Calculated properties

Compound & Space group & Functional & Remark & E$_{form}$ [eV/atom] & observed \\
\hline
InAl$_{2}$P$_{2}$As & I$\bar{4}$m2, tetragonal & DFT-LDA & - & -0.42 & - \\
TaZr$_{2}$TiN$_{4}$ & P4/mmm, tetragonal & DFT (PBE) & - & -1.50 & - \\
D022 hafnium trialuminide & - & PET-OMat-S (machine-learned potential) & - & -0.37 & - \\
Sc$_{4}$Se$_{3}$N & Pm$\bar{3}$m, cubic & DFT (PBEsol) & - & -1.45 & - \\
GaBSb$_{2}$ & P$\bar{4}$m2, tetragonal & DFT (PBEsol) & - & 0.27 & - \\
L12 LaPd$_{3}$ & Pm$\bar{3}$m, cubic & PET-OMAD-S (machine-learned potential) & - & -0.68 & - \\
ordered W$_{0.25}$Mo$_{0.75}$ & P2/m, monoclinic & DFT (PBEsol) & - & 0.00 & - \\
B1 potassium fluoride & - & LAK & - & -3.03 & formation enthalpy = -576.27 kJ/mol (298 K) \\
SiGeO4 & Cmmm & MS2 & - & -2.28 & - \\
ScInAlN$_{3}$ & P3m1, trigonal & DFT-LDA & doubtful: it includes the strain energy of another functional's geometry & -1.42 & - \\
VMo$_{3}$N$_{4}$ & P$\bar{6}$m2, hexagonal & PET-OMAD-S (machine-learned potential) & - & -0.77 & - \\
Ti2CS & P63/mmc & DFT (PBE) & doubtful: it includes the strain energy of another functional's geometry & -1.33 & - \\
ordered Sn$_{0.375}$Si$_{0.625}$ & P$\bar{4}$m2, tetragonal & DFT (PBEsol) & - & 0.14 & - \\
TiNbMoRu & F$\bar{4}$3m, cubic & r2SCAN meta-GGA & - & -0.39 & - \\
TaNbSi & P3m1, trigonal & PW91 & - & -0.04 & - \\
Li4Zn4PN3 & P-43m & DFT (PBEsol) & - & -0.31 & - \\
K2NiF4-type cesium tetrachlorocadmate & - & rSCAN & doubtful: it includes the strain energy of another functional's geometry & -1.91 & formation enthalpy = -1326 kJ/mol, or -1.963 eV/atom (powder, 298.1 K, solution calorimetry) \\
ScAgSn & F$\bar{4}$3m, cubic & DFT-LDA & - & -0.54 & - \\
alpha-germanium monotelluride & R3m, rhombohedral & DFT (PBE) & - & -0.12 & formation enthalpy = -0.16912 eV/atom (298 K) \\
ordered AlP$_{0.25}$Sb$_{0.75}$ & R3m, rhombohedral & r2SCAN+rVV10 & doubtful: it includes the strain energy of another functional's geometry & -0.28 & - \\
InGaSb$_{2}$N$_{4}$ & I$\bar{4}$, tetragonal & PW91 & doubtful: it includes the strain energy of another functional's geometry & 0.38 & - \\
fluorite-type PtSn$_{2}$ & - & DFT (PBEsol) & - & -0.49 & - \\
VTaSi2 & P-6m2 & DFT (PBE) & - & 0.29 & - \\
TiTa$_{2}$NbC$_{4}$ & I$\bar{4}$m2, tetragonal & r2SCAN meta-GGA & - & -0.85 & - \\
Pd$_{2}$AuInSn & P3m1, trigonal & PET-MAD-S 1.6 (machine-learned potential) & - & -0.41 & - \\
InGa$_{2}$AlAs$_{4}$ & I$\bar{4}$2m, tetragonal & r2SCAN meta-GGA & doubtful: it includes the strain energy of another functional's geometry & -0.47 & - \\
ilmenite-type magnesium metagermanate & R$\bar{3}$, rhombohedral & BLYP+D3(BJ) & - & -2.30 & MgGeO3 (phase not stated): formation enthalpy = -1208.3 kJ/mol (298 K) \\
HfNbCN & P3m1 & PET-MAD-S 1.6 (machine-learned potential) & - & -1.25 & - \\
TiTaRhAl & P4mm, tetragonal & r2SCAN meta-GGA & - & -0.48 & - \\
Ba$_{4}$SeO$_{3}$ & Pm$\bar{3}$m, cubic & DFT (PBEsol) & - & -2.16 & - \\
ordered YSe$_{0.25}$S$_{0.75}$ & Pm$\bar{3}$m, cubic & DFT-LDA & - & -2.17 & - \\
TiSiC$_{2}$ & P$\bar{4}$m2, tetragonal & DFT (PBEsol) & - & -0.02 & - \\